First-principles data

1. C₉H₅N (space group P-1, no. 2), (010) plane strained biaxially by +1.5%: rVV10 volume 11 Å³ per atom [measured: unstrained C9H5N (P-1): volume = 11.28 Å³/atom (120 K, diffraction)]
2. CdHg₃Se₂Te₂ (space group R3m, no. 160), using the Hg₃ZnSe₂Te₂ cell parameters: HSE calculated band gap 0.0 eV
3. Ni₂Si (space group P6₃/mmc, no. 194), using the Pd₂Si cell parameters: AM05 net magnetic moment 0.0 μB per atom
4. MgHf3Ir2NiIn2 (space group Amm2): r²SCAN bulk modulus 149 GPa
5. Zr2Rh4NiPd (space group Cmmm): r²SCAN (remark: doubtful: it includes the strain energy of another functional's geometry) formation energy -0.7 eV per atom
6. C₂CuN₃ (space group Cmcm, no. 63): PBEsol+D3(BJ) volume 12 Å³ per atom
7. Zr3ReAl3Si2 (space group P-62m), +1% uniaxial strain along [0001]: PET-OMAD-S (machine-learned potential) energy relative to the unstrained cell 0.835 meV/atom, uniaxial stress, positive in tension 1.595 GPa
8. Ca₂O₃Zn (space group P-3m1, no. 164): GW (G₀W₀@r²SCAN) calculated smallest direct gap 5.224 eV